Calculated properties

When K<sub>2</sub>EuNb<sub>2</sub>O<sub>7</sub> (I4/mmm) is calculated with PBE+U, the cell parameter a is 4.045 Å and the c is 22.01 Å.
When Au<sub>7</sub>Zn (P2/m) ([010] axis strained uniaxially by -0.75%) is calculated with DFT (PBEsol), the cell parameter a is 4.943 Å, the b is 2.898 Å, the c is 9.470 Å, the D<sub>calc</sub> is 18.01 g/cm³, the mean nearest-neighbor separation is 2.803 Å and the min. Zn–1NN distance is 2.742 Å.
We ran DFT (PBE) on CuPt<sub>2</sub>FeO<sub>4</sub> (C2/m) (+1.5% (010) biaxial strain) and found that its cell parameter a is 12.46 Å, its b is 2.784 Å, its c is 5.320 Å, its D<sub>calc</sub> is 10.47 g/cm³, its mean nearest-neighbor separation is 1.960 Å and its min. Fe–1NN distance is 1.916 Å.
When ScCu<sub>2</sub>InO<sub>4</sub> (C2/m) (-3% (010) biaxial strain) is calculated with DFT (PBEsol), the cell parameter a is 11.29 Å, the b is 3.349 Å, the c is 5.482 Å, the D<sub>calc</sub> is 5.703 g/cm³, the mean nearest-neighbor separation is 1.873 Å and the min. In–1NN distance is 2.136 Å.
We ran DFT (PBEsol) on YInAlN<sub>3</sub> (P4mm) (at 6 GPa) and found that its cell parameter a is 3.258 Å, its c is 13.22 Å, its D<sub>calc</sub> is 6.454 g/cm³, its mean nearest-neighbor separation is 2.123 Å, its min. N–1NN distance is 2.018 Å and its maximum first-shell bond length around nitrogen is 2.560 Å.
We ran PBE+U on Mo<sub>4</sub>Cr<sub>2</sub>TlO<sub>17</sub> (P-3m1) and found that its cell parameter a is 5.498 Å and its c is 14.37 Å.
We ran DFT-LDA on Li6MgCl8 (Fm-3m) and found that its cell parameter a is 9.989 Å, its D<sub>calc</sub> is 2.330 g/cm³, its mean nearest-neighbor separation is 2.476 Å, its min. Mg–1NN distance is 2.451 Å and its maximum first-shell bond length around magnesium is 2.451 Å.
We ran DFT-LDA on 2H-Ag (-1% (0001) biaxial strain) and found that its cell parameter a is 2.806 Å, its c is 4.668 Å, its D<sub>calc</sub> is 11.26 g/cm³, its mean nearest-neighbor separation is 2.806 Å, its min. Ag–1NN distance is 2.806 Å and its maximum first-shell bond length around silver is 2.841 Å. Measurements on unstrained Ag (P63/mmc) find a = 2.93, c = 4.79 Å (diffraction). Measurements on unstrained Ag (phase not stated) find a density of 10.5 g/cm³ (293 K, cubic).